Simulation summary

We ran LAK on the neutral P_N defect (next to 1 Al) in Al2InN2P [P3m1, #156] (24-atom simulation cell) and found that its density of states within about 0.4 eV of the Fermi level is 0.040 states/eV per atom.
When ordered Ge0.5Si2.5P4 [Pm, #6] is calculated with GGA-PBE, the volume is 20.7 Å³ per atom.
When ScGaYAlN4 [Pm] is calculated with PET-OMat-S (machine-learned potential), the formation energy is -1.23 eV per atom.
When L12 Fe3Al(111) surface (d_slab = 8.3 Å) is calculated with LDA, the density of states within about 0.2 eV of the Fermi level is 0.875 states/eV per atom, the spin polarisation near the Fermi level is -51.34 % and the largest spin moment on one atom is 2.508 μB.
When the neutral V_Ge defect (site 5 of 5) in ordered Sn0.125Ge0.875 [Amm2, #38] (32-atom simulation cell) is calculated with GGA-PBE, the density of states within about 0.4 eV of the Fermi level is 0.208 states/eV per atom.
We ran r²SCAN on the (11-20) surface of Ge2SbAuTe5 [P3m1] (8.6 Å film) (remark: doubtful: it includes the strain energy of another functional's geometry) and found that its surface energy is 0.17 J/m².
We ran GGA-PBEsol on the (001) surface of bcc Fe [Im-3m] (17.0 Å film) and found that its density of states within about 0.2 eV of the Fermi level is 1.127 states/eV per atom, its spin polarisation near the Fermi level is 7.16 % and its largest spin moment on one atom is 2.839 μB.
When Al2Ga5In3Sb10 [Pm, #6] is calculated with GGA-PBE, the energy of mixing from Ga4AlSb5 and In4AlSb5 in the Cm structure is 6.367 meV/atom.
When SnSSe [Imma, #74] is calculated with r²SCAN, the formation energy is -0.45 eV per atom.
We ran LDA on the C_N defect in CaN2 [I4/mmm, #139] (sublattice concentration 1/16) and found that its density of states within about 0.4 eV of the Fermi level is 0.434 states/eV per atom.
We ran GGA-PBE on Cd2PI [P3m1, #156] and found that its lattice constant a is 4.417 Å and its lattice constant c is 7.963 Å.
We ran r²SCAN on the (100) surface of Ba2PdO3 [Immm] (7.7 Å film) and found that its ionization potential is 1.82 eV.
We ran MACE-MPA-0+D3(BJ) (machine-learned potential) on PtPdCl4 [Pc, #7] and found that its volume is 22.6 Å³ per atom.
Experimentally, SiO2 (amorphous) has a mean surface energy of 0.259 J/m² (296 K, heat of solution). We ran BKS (force field) on alpha-cristobalite SiO2(100) surface (d_slab = 10.1 Å) and found that its surface energy is 2.83 J/m².
Experimentally, GaN (P63mc) has a formation enthalpy of -37.7 kcal/mol (N2 equilibrium pressure). We ran GGA-PBE on wurtzite GaN and found that its formation energy is -0.46 eV per atom.
As measured, GeSe (Pnma) has an electron affinity of 4.27 eV (ionisation energy less the band gap). We ran GGA-PBE on a sheet of α-GeSe (2L) and found that its electron affinity is 3.51 eV.